Simulation summary

Calculations on TiMo2ReS8 [P3m1] (on the lattice of ZrMo2ReS8) with PBE+D3(BJ) yield a largest spin moment on one atom of 0.351 μB. With DFT-PBE, we obtain for LiScTe2 [R3m, No. 160] a calculated band gap of 1.3 eV. Calculations on Mg4Hg3O7 [R-3m, No. 166] with DFT-r2SCAN (remark: doubtful) yield a density of states within about 0.4 eV of the Fermi level of 0.050 states/eV per atom. Calculations on AuBiS2 [P3m1] with rev-vdW-DF2 yield a volume of 27 Å³/atom. With PET-OMat-S+D3(BJ) (machine-learned potential), we obtain for HfMoO5 [Pm, No. 6] ((001) in-plane biaxial strain of +3%) a volume of 14 Å³/atom. With r2SCAN+D3(BJ), we obtain for Bi2Sb2SeTe5 [R3m, No. 160] a calculated band gap of 0.2 eV. Calculations on beta-HgS [F-43m] with DFT-PBEsol yield a bulk modulus of 60 GPa. When HgS (α (cinnabar), P3121) is measured, the bulk modulus is 19.4 GPa (298 K). Calculations on Ce2SrPbO6 [R3, No. 146] (biaxially strained by -3% in the (11-20) plane, cell otherwise fixed) with DFT-PBEsol yield a calculated band gap of 1.9 eV. With PBE+D3, we obtain for w-aluminium nitride a volume of 10 Å³/atom. As measured, it has a volume of 10.43 Å³/atom (diffraction). Calculations on Cd2AgIn [F-43m, No. 216] with vdW-DF-cx yield a calculated band gap of 0.0 eV. Calculations on KAgBr3 [R3c, No. 161] with DFT-HSE06 yield a calculated band gap of 0.0 eV. Calculations on beta-gallium mononitride (uniaxial ε_[001] = +2.4%, ε_⊥ = 0) with Tersoff (force field) (remark: without LO-TO splitting) yield a top optical phonon of 761 cm-1. As measured, unstrained GaN (F-43m) has a highest zone-centre phonon of 552 cm⁻¹. Calculations on BiCoO2S [Pmm2, No. 25] with rev-vdW-DF2 yield a lattice constant a of 3.577 Å, a lattice constant b of 4.246 Å, a lattice constant c of 4.906 Å, a density of 7.398 g/cm³ and a mean distance to the nearest neighbour of 2.053 Å. With WC, we obtain for Zn5S3SeTe [Imm2, No. 44] ((001) in-plane biaxial strain of -1.5%) a mean electron mass of 0.14 m_e. Calculations on Ga2Al3P4As [R3m, No. 160] with DFT (LDA) yield a volume of 21 Å³/atom. With DFT-r2SCAN, we obtain for Ga3Al2Sb2As3 [R3m, No. 160] (remark: doubtful: it includes the strain energy of another functional's geometry) an energy of formation of -0.3 eV/atom. With DFT-r2SCAN, we obtain for Cd2YNbO6 [Cc, No. 9] (remark: doubtful) a hole mass (harmonic mean over directions) of 5.194 m_e. Calculations on zirconium(IV) silicate [P2/c, No. 13] with DFT-PBE (remark: doubtful) yield a hole mass (harmonic mean over directions) of 2.035 m_e. With DFT-r2SCAN, we obtain for Nb2MoRu9 [P4/mmm, No. 123] ((110) in-plane biaxial strain of -1.5%) a lattice constant a of 3.847 Å, a lattice constant c of 11.43 Å, a density of 11.69 g/cm³, a mean distance to the nearest neighbour of 2.679 Å, a shortest distance from Mo to its first shell of neighbours of 2.672 Å and a longest distance from Mo to its first shell of neighbours of 2.755 Å. Calculations on InAlB2N4 [Pm] (+1% biaxial strain in the (010) plane) with DFT-r2SCAN yield a lattice constant a of 5.036 Å, a lattice constant b of 2.746 Å, a lattice constant c of 6.180 Å, a density of 4.365 g/cm³, a mean distance to the nearest neighbour of 1.623 Å and a shortest distance from B to its first shell of neighbours of 1.468 Å. Calculations on PtNi3SiGe3 [Pm] with MS2 (remark: doubtful: it includes the strain energy of another functional's geometry) yield an energy of formation of -0.4 eV/atom. With DFT-PBE, we obtain for NiAuSn8 [C222, No. 21] (biaxially strained by +3% in the (001) plane, cell otherwise fixed) (remark: doubtful) an energy relative to the unstrained cell of 15.88 meV/atom. With PBE+D3(BJ), we obtain for W3ZrS8 [P-6m2] a volume of 18 Å³/atom. With optB86b-vdW, we obtain for HfNb2VO8 [Cmmm] (-0.8% uniaxial strain along [001]) (remark: doubtful: the average over energy may be far from the value at the Fermi level itself, and can even change the other way) a density of states within about 0.4 eV of the Fermi level of 0.408 states/eV per atom. Calculations on copper dialuminide [I4/mmm, No. 139] with DFT-r2SCAN yield a lattice constant a of 2.744 Å, a lattice constant c of 11.30 Å, a density of 4.587 g/cm³, a mean distance to the nearest neighbour of 2.611 Å, a shortest distance from Al to its first shell of neighbours of 2.611 Å and a longest distance from Al to its first shell of neighbours of 2.900 Å. Experimentally, it has a = 4.05, c = 5.8 Å (θ' (tetragonal), semicoherent precipitate in Al-Cu alloy). Experimentally, CuAl2 (θ, I4/mcm) has a density of 4.36 g/cm³. Calculations on Ca2AgSn [Amm2] with PET-OMAD-S (machine-learned potential) yield a volume of 27 Å³/atom. With PBE0@PBE, we obtain for Ca4NSbBr2 [I-4m2, No. 119] (at a pressure of 3 GPa) a calculated smallest direct gap of 3.015 eV. With PET-OMat-S (machine-learned potential), we obtain for SnGeSi4 [Imm2] a volume of 23 Å³/atom. With rev-vdW-DF2, we obtain for gamma-germanium(II) telluride [Pnma, No. 62] a volume of 27 Å³/atom. Experiment gives GeTe (Fm-3m) a volume of 27.16 Å³/atom (diffraction). With DFT-r2SCAN, we obtain for Ni3Au3Sn2 [R-3m] (+3% biaxial strain in the (10-10) plane) a volume of 17 Å³/atom. Calculations on B2 ruthenium monosilicide with DFT-PBE yield a density of 8.473 g/cm³, a mean distance to the nearest neighbour of 2.543 Å, a lattice constant a of 2.936 Å and a mean distance from the Si site to its 8 nearest neighbours of 2.543 Å. As measured, it has a density of 8.5 g/cm³ (β, B2) and a = 2.909 Å (CsCl type). Calculations on NbMoN2 [P-3m1] (+1.2% biaxial strain in the (10-10) plane) with PET-MAD-S 1.6 (machine-learned potential) yield a volume of 11 Å³/atom.